Calculated properties

When HfTe in P-6m2 (at 2 GPa) is calculated with PET-OMat-S (machine-learned potential), the cell volume per atom is 23.2 Å^3/atom.
When Mg2ZnSe2Te in I-4m2 is calculated with r2SCAN+SOC, the cell volume per atom is 27.3 Å^3/atom.
When Ga5AlAs2Sb4 in P3m1, #156 is calculated with r2SCAN50, the cell volume per atom is 26.0 Å^3/atom.
When Pt2FePd5 in I4/mmm is calculated with mBEEF, the cell volume per atom is 14.4 Å^3/atom.
When Ga3AsN2 in Cmc2_1, #36 is calculated with HSE, the cell volume per atom is 14.4 Å^3/atom.
When La2AuAl7 in P-4m2, #115 is calculated with SCAN, the cell volume per atom is 20.7 Å^3/atom.
We ran HISS+SOC on HfTaV in Imma (remark: doubtful: the cells may be in different spin or electronic states, so their differences needn't come from the stated change) and found that its cell volume per atom is 18.4 Å^3/atom.
We ran HISS on TiMo2TaSi4 in Pmm2, #25 (ε_[010] = -3%, uniaxial) and found that its cell volume per atom is 14.5 Å^3/atom.
We ran r2SCAN+SOC on FrAu3S2 in P-3m1, #164 and found that its cell volume per atom is 30.7 Å^3/atom.
We ran r²SCAN on NbMo in Imma, #74 and found that its cell volume per atom is 16.7 Å^3/atom.
We ran MACE-MPA-0 (machine-learned potential) on Sn2Ge4Si3C3 in P1 and found that its cell volume per atom is 17.7 Å^3/atom.
We ran HISS+SOC on AuAgCu in I4mm, #107 and found that its cell volume per atom is 15.7 Å^3/atom.
We ran MS-PBEl on zirconium disilicide in P6_422, #181 and found that its cell volume per atom is 16.6 Å^3/atom. In the lab, ZrSi2 (Cmcm) shows a volume of 16.79 Å³/atom (diffraction).
When LuCoIrGe2 in I-4m2, #119 is calculated with r²SCAN, the cell volume per atom is 16.2 Å^3/atom.
We ran SevenNet-0 (machine-learned potential) on BeZn3O4 in I-42m, #121 and found that its cell volume per atom is 10.8 Å^3/atom.
When Sc3As2S in Immm, #71 (10 GPa) is calculated with PET-MAD-S 1.6 (machine-learned potential), the cell volume per atom is 17.8 Å^3/atom.
We ran r2SCAN+D3(BJ)-ATM on SrAg2Ga in R-3m (-1.6% uniaxial strain along [1-100]) and found that its cell volume per atom is 23.8 Å^3/atom.
We ran PET-OMat-S (machine-learned potential) on CaAgIn2 in Cmcm, #63 and found that its cell volume per atom is 25.0 Å^3/atom.
When BF2 in P2_1/c, #14 is calculated with HSE06+D3, the cell volume per atom is 13.7 Å^3/atom. In the lab, it shows a volume of 14.07 Å³/atom (diffraction).
When Ga3BN4 in P-43m, #215 is calculated with r²SCAN, the cell volume per atom is 9.8 Å^3/atom.
When Ag3SF in R3, #146 is calculated with r²SCAN, the cell volume per atom is 19.3 Å^3/atom.
When Bi3O4I in P4/mmm, #123 is calculated with GGA-PBEsol, the cell volume per atom is 18.8 Å^3/atom.
When VIrCo in P6_3/mmc, #194 ((0001) biaxial strain, ε = -1.5%) is calculated with HSE, the cell volume per atom is 11.8 Å^3/atom.
We ran r²SCAN on Ni2CuIn in I4/mmm, #139 and found that its cell volume per atom is 12.9 Å^3/atom.
When CsCl-type ScZn is calculated with rev-vdW-DF2, the cell volume per atom is 18.5 Å^3/atom. In the lab, ScZn (Pm-3m) shows a volume of 18.80 Å³/atom (diffraction).
When CaCuSi3 in I4mm, #107 is calculated with r²SCAN, the cell volume per atom is 16.8 Å^3/atom.
When L12 Ni3Ge in Pm-3m is calculated with GGA-PBEsol, the cell volume per atom is 11.0 Å^3/atom.
We ran GGA-PBEsol on Ti2MoCr in Fm-3m (remark: not the ground state) and found that its cell volume per atom is 14.6 Å^3/atom.
When ScPd4InGa2 in P4/mmm, #123 is calculated with MACE-MPA-0 (machine-learned potential), the cell volume per atom is 16.5 Å^3/atom.
When MnFe2ZnN in P4/mmm is calculated with PET-OMat-S (machine-learned potential), the cell volume per atom is 10.9 Å^3/atom.
We ran r²SCAN on BaSeI in Immm, #71 and found that its cell volume per atom is 41.6 Å^3/atom.
When IrCoNi2Si2 in P4mm, #99 is calculated with HSE, the cell volume per atom is 11.9 Å^3/atom.